DFT results

Ge13Si (R3m), -1.5% biaxial strain in the (10-10) plane | PBEsol | volume per atom 22.1 Å^3/atom
Hf2AlLiO6 (Pmm2) | SevenNet-l3i5 (machine-learned potential) | volume per atom 12.9 Å^3/atom
Ru3CoSi8 (R-3m) | PET-OMat-S (machine-learned potential) | volume per atom 14.7 Å^3/atom
MoNi (R-3m) | r2SCAN+rVV10 | volume per atom 13.1 Å^3/atom
GaScIn2O6 (R3), -0.8% uniaxial strain along [11-20] | PBE | volume per atom 12.0 Å^3/atom
PtPdGe2 (Pmc21), +3% uniaxial strain along [001] | PBEsol | volume per atom 16.1 Å^3/atom
cubic SrTiO3 (Pm-3m) | RPBE | volume per atom 12.5 Å^3/atom; vs experiment: volume 11.85 Å³/atom (diffraction)
Zn3HgS2Se2 (Cm), -0.75% uniaxial strain along [100] | PBEsol | volume per atom 22.1 Å^3/atom